When SiC (F-43m) is measured, the formation enthalpy is -65.3 kJ/mol (β, cubic, 298 K).
Q: What does PET-MAD-S 1.6+D3(BJ) (machine-learned potential) give for 3C-SiC?
A: The formation energy is -0.37 eV/atom.

Measurements on NiAs (P63/mmc) find a formation enthalpy of -72 kJ/mol (hexagonal, 298 K).
Q: What does MACE-MPA-0 (machine-learned potential) give for nickeline (NiAs) (P63/mmc)?
A: The formation energy is -0.29 eV/atom.

Task: estimate the PBE+D3(BJ) result for HfSTe (P3m1).
Answer: formation energy -1.25 eV/atom

Q: What does DFT (PBEsol) give for tetragonal RhCuAl$_{2}$ (P4/mmm) (remark: doubtful: it includes the strain energy of another functional's geometry)?
A: The formation energy is -0.65 eV/atom.

Q: What does SevenNet-l3i5 (machine-learned potential) give for Cs2FCl (P4/mbm)?
A: The formation energy is -2.25 eV/atom.

Q: What does DFT (PBEsol) give for C16 Zr$_{2}$Rh?
A: The formation energy is -0.57 eV/atom.

Q: What does PET-MAD-S 1.6 (machine-learned potential) give for orthorhombic ordered Sn$_{0.5}$Ge$_{0.25}$Si$_{0.25}$ (Pmm2)?
A: The formation energy is 0.12 eV/atom.

Task: estimate the PET-MAD-S 1.6 (machine-learned potential) result for orthorhombic TiNb$_{2}$CN$_{2}$ (Imm2).
Answer: formation energy -1.26 eV/atom

Task: estimate the DFT (PBE) result for monoclinic LaYTaNbO$_{8}$ (C2).
Answer: formation energy -3.26 eV/atom

Q: What does DFT (PBEsol) give for orthorhombic ordered Hf$_{0.2}$Ti$_{0.8}$N (Immm)?
A: The formation energy is -1.94 eV/atom.

Task: estimate the PET-MAD-S 1.6 (machine-learned potential) result for trigonal HfSbCl (P3m1) (remark: doubtful: it includes the strain energy of another functional's geometry).
Answer: formation energy -0.94 eV/atom

Task: estimate the DFT (LDA) result for NbWS2Se2 (P-6m2) (remark: doubtful: it includes the strain energy of another functional's geometry).
Answer: formation energy -0.90 eV/atom

Q: What does PET-OMat-S (machine-learned potential) give for BaZrS3 (P3m1)?
A: The formation energy is -1.59 eV/atom.

Task: estimate the DFT (PBEsol) result for monoclinic ScAlO$_{3}$ (Cm).
Answer: formation energy -3.24 eV/atom

Q: What does DFT (LDA) give for a 2D sheet of monoclinic In$_{3}$Ga$_{3}$Se$_{2}$Te$_{4}$ (Cm) (1 ML) (remark: doubtful: it includes the strain energy of another functional's geometry)?
A: The formation energy is -0.32 eV/atom.

Task: estimate the PET-OMAD-S+D3(BJ) (machine-learned potential) result for orthorhombic ordered In$_{0.5}$Ga$_{0.5}$As (Amm2).
Answer: formation energy -0.18 eV/atom

Task: estimate the PET-OMat-S (machine-learned potential) result for ZrVZn (Imma).
Answer: formation energy -0.10 eV/atom

When Ta2O5 (β, orthorhombic) is measured, the formation enthalpy is -2047.3 kJ/mol.
Q: What does DFT (PBEsol) give for orthorhombic Ta$_{2}$O$_{5}$ (Pmmn)?
A: The formation energy is -2.85 eV/atom.

Task: estimate the DFT (PBEsol) result for monoclinic CdSnO$_{2}$ (Cm).
Answer: formation energy -1.25 eV/atom

Task: estimate the WC result for tetragonal Ti$_{2}$ZrSnO$_{8}$ (I$\bar{4}$).
Answer: formation energy -2.85 eV/atom

Task: estimate the DFT (PBE) result for trigonal Cu$_{7}$Au$_{2}$Zn$_{3}$ (P321).
Answer: formation energy -0.05 eV/atom

Task: estimate the DFT (PBEsol) result for Ba4Ge2Se4TeS3 (Pm).
Answer: formation energy -1.37 eV/atom

Q: What does DFT (PBEsol) give for monoclinic Nb$_{2}$WVO$_{8}$ (P2/m) (remark: doubtful: it includes the strain energy of another functional's geometry)?
A: The formation energy is -2.34 eV/atom.

In the lab, SiO2 (P3221) shows a formation enthalpy of -910.6 kJ/mol, or -3.146 eV/atom (298.15 K, CODATA key value).
Q: What does DFT (PBEsol) give for orthorhombic SiO$_{2}$ (C222$_{1}$) (remark: doubtful: it includes the strain energy of another functional's geometry)?
A: The formation energy is -2.87 eV/atom.

Measurements on Al2O3 (phase not stated) find a formation enthalpy of -1676 kJ/mol (298.15 K).
Q: What does TPSS give for theta-Al2O3 (C2/m) (remark: doubtful: it includes the strain energy of another functional's geometry)?
A: The formation energy is -3.11 eV/atom.

Task: estimate the PBE+D3(BJ) result for cubic ordered InSb$_{0.25}$As$_{0.75}$ (P$\bar{4}$3m).
Answer: formation energy -0.13 eV/atom

Task: estimate the PET-OMAD-S (machine-learned potential) result for W3Mo2N5 (Cm).
Answer: formation energy -0.40 eV/atom

Q: What does WC give for LiVO3 (C2/c) (remark: doubtful: it includes the strain energy of another functional's geometry)?
A: The formation energy is -2.33 eV/atom.

Q: What does BLYP give for ScPb2NbO6 (Amm2) (remark: doubtful: it includes the strain energy of another functional's geometry)?
A: The formation energy is -2.40 eV/atom.

Task: estimate the PET-OMat-S (machine-learned potential) result for hexagonal RbLi₄La (P6/mmm).
Answer: formation energy 0.22 eV/atom

Measurements on Si3N4 (P63/m) find a formation enthalpy of -828 kJ/mol (powder, 298.15 K, fluorine combustion calorimetry).
Q: What does DFT (PBEsol) give for beta-Si$_{3}$N$_{4}$?
A: The formation energy is -1.26 eV/atom.

Task: estimate the PET-OMAD-S (machine-learned potential) result for rhombohedral Ge$_{2}$SiC (R3m).
Answer: formation energy 0.48 eV/atom